At the PET-OMat-S (machine-learned potential) level, nickel arsenide (Cmc2₁) (remark: doubtful) shows a V/N of 14.4 Å³ per atom. In experiments on it, the volume is 14.27 Å³/atom (diffraction).
At the GGA-PBEsol level, intermetallic FeCoNiPt (Imm2) shows a V/N of 11.9 Å³ per atom.
According to GGA-PBEsol, zirconium copper silicide (ZrCuSi₂) (P4/nmm) has a V/N of 15.1 Å³ per atom.
At the DFT-LDA level, BiSb₇Te₃Se₃ (Cm) shows a V/N of 29.2 Å³ per atom.
According to r²SCAN, tantalum niobium oxide (TaNbO₅) (Pmc2₁) has a V/N of 17.3 Å³ per atom.
According to DFT-LDA, ordered Si₀.₁₂₅Ge₀.₈₇₅ (P4̄3m) has a V/N of 22.3 Å³ per atom.
According to GGA-PBE, Sr2RuSnO6 (I4/m) has a V/N of 13.2 Å³ per atom.
According to r²SCAN, CdIn₂SeS₃ (P1) has a V/N of 27.0 Å³ per atom.